First-principles data

* cubic perovskite LaAlO₃: PBEsol volume 10.7 Å³/atom [measured: volume = 11.08 Å³/atom (diffraction)]
* CdMnCl₄ in P2/m: rev-vdW-DF2 volume 23.8 Å³/atom
* Al₄SbAs₂P in P4̄2m: PET-OMat-S+D3(BJ) (machine-learned potential) volume 23.6 Å³/atom
* SnOS in P2₁3: MACE-MPA-0 (machine-learned potential) volume 16.0 Å³/atom
* InBP₂ in R3m: PBE volume 18.5 Å³/atom
* BiAlO3 in P4mm: MACE-MPA-0 (machine-learned potential) volume 12.4 Å³/atom
* RbNaH₂O₂ in Pm: r²SCAN+D3(BJ) volume 15.5 Å³/atom
* K₄NiPdAs₄ in C2/m: PET-OMat-S (machine-learned potential) volume 28.3 Å³/atom
* InAlS3 in R-3: SevenNet-0 (machine-learned potential) volume 20.1 Å³/atom
* HfZrGeTiO₈ in I4̄: PBE volume 10.8 Å³/atom
* LaIr₃ in R3̄m: LDA volume 17.9 Å³/atom
* HgPb₂SnS₄ in P2/m: PBEsol volume 23.7 Å³/atom
* monoclinic InGaO₃ in C2/m: TPSS volume 11.8 Å³/atom [measured: InGaO3 (P63/mmc): volume = 11.42 Å³/atom (diffraction)]
* Sr₆Ca₅La₃ in Pm: PBEsol volume 43.5 Å³/atom
* YScGa₂O₆ in R3: PBEsol volume 11.2 Å³/atom
* ilmenite-type ZnSiO₃ in R3̄: PBE volume 9.4 Å³/atom [measured: ZnSiO3 (C2/c): volume = 11.05 Å³/atom (diffraction)]
* CdMgZn₂S₃Se in Cm: WC volume 22.1 Å³/atom
* HfZrSi₂O₈ in I4̄m2: PBE volume 11.1 Å³/atom
* In₂AlAsSb₂ in P3m1: PET-MAD-S 1.6 (machine-learned potential) volume 30.7 Å³/atom
* cubic Rb₂TeBr₆: SCAN volume 35.1 Å³/atom
* ZrPtSi₂ in Pmc2₁: PBEsol volume 16.2 Å³/atom
* TiMoCu₂ in Pmn2₁: PBE volume 14.0 Å³/atom
* InAg₃O₂ in Pmma: PBE volume 20.0 Å³/atom
* Ba₂SrCaSn₄O₁₂ in I4/mmm: MACE-MPA-0+D3(BJ) (machine-learned potential) volume 13.9 Å³/atom
* HfSi in P6₃/mmc: PBE volume 20.1 Å³/atom [measured: HfSi (Pnma): volume = 16.97 Å³/atom (diffraction)]
* Hg₂SSe in P3m1: PET-OMAD-S (machine-learned potential) volume 27.0 Å³/atom
* Sn₄Si₃GeO₁₆ in Immm: MACE-MPA-0 (machine-learned potential) volume 10.4 Å³/atom
* HfSnSi2O8 in Fmm2: r2SCAN volume 23.1 Å³/atom
* HgPBr in Cm: PBE+D3(BJ) volume 28.5 Å³/atom
* Mg₂Cd₂ZnHgTe₆ in C2: PBE volume 34.2 Å³/atom
* CaZrO₃ in P3m1: LDA volume 12.1 Å³/atom [measured: CaZrO3 (Pm-3m): volume = 12.99 Å³/atom (diffraction)]
* Mo₃Ni in Pm3̄m: PBEsol volume 14.0 Å³/atom